Simulation summary

- CaMgTi4O8 (space group Amm2): SevenNet-l3i5 (machine-learned potential) bulk modulus 179 GPa
- ZnAl2SeTe3 (space group P1): DFT (PBEsol) bulk modulus 36 GPa
- Co10 Mo2 Rh1 Ru1 W2 (space group #44): PET-OMat-S (machine-learned potential) bulk modulus 245 GPa
- MgLu2B6 (space group P6/mmm): DFT (r2SCAN) bulk modulus 172 GPa
- La4PtPd3 (space group Pmm2): DFT (r2SCAN) bulk modulus 74 GPa
- Cu5 Pd4 (space group #71): DFT (PBEsol) bulk modulus 184 GPa
- Ag2 Au1 Bi1 Ca4 (space group #166): DFT (r2SCAN) bulk modulus 41 GPa
- RhPt2Ga2 (space group P-3m1): DFT (PBEsol) bulk modulus 191 GPa
- Al2 Ir2 La1 (space group #129): PET-OMat-S (machine-learned potential) bulk modulus 126 GPa
- Au3 Bi1 In2 (space group #63): DFT (PBEsol) bulk modulus 86 GPa
- ordered Sc2S0.5Te2.5 (space group #12): DFT (PBEsol) bulk modulus 41 GPa
- Ir1 Nb1 Pb1 (space group #216): hybrid DFT (HSE06) bulk modulus 182 GPa
- Zn4TeSSe2 (space group Pm): PET-OMat-S (machine-learned potential) bulk modulus 53 GPa
- Br3 Ca4 Cl1 F2 H2 (space group #42): r2SCAN+D3(BJ) bulk modulus 31 GPa
- Ag2 F6 Ga1 Pd1 (space group #2): SevenNet-l3i5 (machine-learned potential) bulk modulus 37 GPa
- SnZrBr6 (space group C2/m): MACE-MPA-0+D3(BJ) (machine-learned potential) bulk modulus 17 GPa
- zirconia (ZrO2) (space group #60): SevenNet-l3i5 (machine-learned potential) bulk modulus 140 GPa [lab value: ZrO2 (P21/c): bulk modulus = 187 GPa (single crystal, average of single-crystal elastic constants from Brillouin scattering)]
- Co3CuAl (space group P2/m): PET-OMat-S (machine-learned potential) bulk modulus 155 GPa
- In2Ir2O7 (space group Fd-3m): PET-OMat-S (machine-learned potential) bulk modulus 176 GPa
- As1 Sc5 Te5 (space group #12): DFT (PBEsol) bulk modulus 60 GPa
- Rh8 Sn1 (space group #139): DFT (PBEsol) bulk modulus 262 GPa
- B1 Cr2 Pt6 (space group #225): MACE-MPA-0 (machine-learned potential) bulk modulus 217 GPa
- C1 N4 Nb2 Ti3 (space group #12): SevenNet-l3i5 (machine-learned potential) bulk modulus 278 GPa
- Cu2 Mg1 S2 Se2 Si1 (space group #42): DFT (PBEsol) bulk modulus 75 GPa
- Cr1 Mo1 Pt6 (space group #187): MACE-MPA-0 (machine-learned potential) bulk modulus 240 GPa
- BaPt4In6 (space group I-42m): DFT (PBEsol) bulk modulus 102 GPa
- Cu1 Ni3 Rh1 Ta1 (space group #160): MACE-MPA-0 (machine-learned potential) bulk modulus 226 GPa
- La3Zn2Ga (space group Cmmm): DFT (PBEsol) bulk modulus 53 GPa
- La2 O6 Pb1 Sn1 (space group #146): MACE-MPA-0 (machine-learned potential) bulk modulus 101 GPa
- Ge2 Hf3 Si1 Ti3 (space group #189): PET-OMat-S (machine-learned potential) bulk modulus 136 GPa
- Bi1 O4 Sc1 (space group #13): MACE-MPA-0+D3(BJ) (machine-learned potential) bulk modulus 144 GPa
- In2 Po1 Rb2 Te1 (space group #2): PET-MAD-S 1.6 (machine-learned potential) bulk modulus 20 GPa